Calculated properties

Q: What does PET-OMat-S (machine-learned potential) give for orthorhombic TiAl2 (Cmmm) (+1.5% uniaxial strain along [001])?
A: The volume is 16.0 Å³ per atom.
Experimentally, unstrained TiAl2 (Cmmm) has a volume of 16.09 Å³/atom (diffraction).

Q: What does LDA give for hexagonal CdIn2GeO6 (P-6m2)?
A: The volume is 12.6 Å³ per atom.

Task: estimate the r2SCAN result for Co6PtNi (P-6m2).
Answer: volume 11.4 Å³ per atom

Q: What does PET-OMAD-S (machine-learned potential) give for rhombohedral Ga5PSb4 (R3m)?
A: The volume is 26.7 Å³ per atom.

Q: What does rigid-ion Morse (force field) give for Mg2ZnO3 (C2/m)?
A: The volume is 9.4 Å³ per atom.

Q: What does PET-MAD-S 1.6 (machine-learned potential) give for tetragonal MoCSi (I4mm)?
A: The volume is 12.4 Å³ per atom.

Task: estimate the PBEsol result for monoclinic Pd2TeSe3 (P21) (+2.4% biaxial strain in the (010) plane).
Answer: volume 20.9 Å³ per atom

Task: estimate the PET-OMAD-S (machine-learned potential) result for 6H-SiC (P63mc) (started as P63mc (form 1)).
Answer: volume 10.3 Å³ per atom
Measurements on it find a volume of 10.36 Å³/atom (6-layer polytype, diffraction).

Q: What does PET-OMAD-S (machine-learned potential) give for tetragonal Ca2TiSnO6 (P4/mmm)?
A: The volume is 12.2 Å³ per atom.

Task: estimate the PBEsol result for rhombohedral Cd2TiSnO6 (R3).
Answer: volume 12.4 Å³ per atom

Task: estimate the PBEsol result for cubic CsRbAgInF6 (F-43m).
Answer: volume 18.0 Å³ per atom

Q: What does MACE-MPA-0 (machine-learned potential) give for orthorhombic BaSrZr2O6 (Amm2)?
A: The volume is 15.1 Å³ per atom.

Q: What does PBE+U give for tetragonal BaYMn2O5 (P4/nmm)?
A: The volume is 13.6 Å³ per atom.
Experiment gives it a volume of 13.08 Å³/atom (diffraction).

Q: What does PBEsol give for tetragonal Rb3FeF6 (I4/mmm)?
A: The volume is 19.5 Å³ per atom.

Q: What does PBEsol give for orthorhombic Cs2CoSiO4 (Cmc21) (spins ferromagnetic)?
A: The volume is 18.0 Å³ per atom.
Experiment gives Cs2CoSiO4 (Cmc21) a volume of 18.46 Å³/atom (diffraction).

Q: What does PBE give for tetragonal WSi2 (I4/mmm) (-2% biaxial strain in the (001) plane)?
A: The volume is 13.2 Å³ per atom.
In experiments on unstrained WSi2 (I4/mmm), the volume is 13.48 Å³/atom (diffraction).